DFT results

Within TASK, Ba2CuAgCd2S5 (Cm) (under biaxial strain of +2.25% in the (001) plane, other dimensions fixed) is found to have a computed band gap of 1.8 eV.
LuFe2Si2 (I4/mmm) was studied in r²SCAN, where its volume equals 14 Å³ per atom.
WCo (Pmma) (-0.75% biaxial strain in the (001) plane) was studied in HSE, where its lowest optical phonon at the zone centre (negative if imaginary) equals 61.99 cm⁻¹.
Within r2SCAN+D3(BJ)-ATM, GaVO4 (Cmcm) is found to have an energy of formation of -2.3 eV per atom.
Within vdW-DF3-opt1, Pt2CoAl3 (P4/mmm) (under uniaxial strain of +1.5% in the [110] direction) (remark: without LO-TO splitting) is found to have a top optical phonon of 344 cm⁻¹.
Within r2SCAN+SOC, Sc2PdCuAl4 (Amm2) is found to have a density of states within about 0.2 eV of the Fermi level of 0.288 states/eV per atom.
Within HSE, BiMoN3 (Cmcm) (-3% biaxial strain parallel to (001)) is found to have a computed smallest direct gap of 1.806 eV, an energy relative to the unstrained cell of 19.78 meV/atom and a mean in-plane stress, positive in tension of -8.139 GPa.
Heusler Fe2GaV (-2.25% biaxial strain parallel to (001)) was studied in r2SCAN+SOC, where its volume equals 11 Å³ per atom.
Ga3AlSb3As (Pm) was studied in LAK (remark: doubtful: it includes the strain energy of another functional's geometry), where its energy of mixing from Ga3AlAs4 and Ga3AlSb4 in the Pm structure equals 35.72 meV/atom.
Within GGA-PBEsol, Na2LaBiTeS3 (Pm) (+1% strain along [001], no Poisson relaxation) is found to have a static permittivity of 25.
Within GGA-PBEsol, BaYF5 (P4/mmm) (under biaxial strain of -2.25% in the (001) plane, other dimensions fixed) is found to have an energy relative to the unstrained cell of 11.65 meV/atom and a mean in-plane stress, positive in tension of -6.329 GPa.
AuCu6Ge (P-6m2) was studied in r²SCAN, where its volume equals 13 Å³ per atom.
K2MgGeTe4 (I-42m) was studied in GGA-PBEsol, where its mean electron mass equals 0.32 electron masses.
Within GGA-PBEsol, Co2ZrGe2 (I4/mmm) is found to have a volume of 14 Å³ per atom.
HfV3B8 (P6/mmm) was studied in PET-OMat-S (machine-learned potential), where its bulk modulus equals 260 GPa.
Within r2SCAN+SOC, Ti3IrRhIn3 (P-6) is found to have a computed band gap of 0.0 eV.
Within HSE, RbK2Cu3Cl6 (C2/m) (remark: doubtful: it includes the strain energy of another functional's geometry) is found to have an energy of mixing from KCuCl2 and RbCuCl2 in the R-3m structure of 0.162 meV/atom.
Within HSE, CaAuZn2Ge (I4mm) is found to have a density of states within about 0.2 eV of the Fermi level of 0.264 states/eV per atom.
Ba4Ge3O10 (I4/mmm) (under uniaxial strain of +1.5% in the [110] direction) was studied in r²SCAN, where its computed band gap equals 1.0 eV.
In the lab, unstrained MgWO4 (P2/c) shows a band gap of 4.95 eV (77 K, excitation threshold of thermally stimulated luminescence). Within HSEsol, monoclinic MgWO4 (shear strain of +2.25% between the [100] and [010] directions) is found to have a computed smallest direct gap of 4.882 eV.
Within MACE-MPA-0 (machine-learned potential), CdZn4S4Te (R3m) is found to have a bulk modulus of 54 GPa.
Within GGA-PBEsol, CrPb3SeTe3 (R3m) is found to have a net moment of 0.5 μB per atom.
IrNiGe4 (P4/mmm) was studied in SCAN (remark: doubtful: it includes the strain energy of another functional's geometry), where its energy of formation equals -0.3 eV per atom.
La2Co4ZnGe3 (P-4m2) was studied in r²SCAN, where its energy of formation equals -0.4 eV per atom.